Calculated properties

Experiment gives CaO (Fm-3m) a volume of 13.95 Å³/atom (298 K, diffraction).
Q: What does PBE+D3 give for calcium oxide (CaO)?
A: The volume is 13.9 Å³/atom.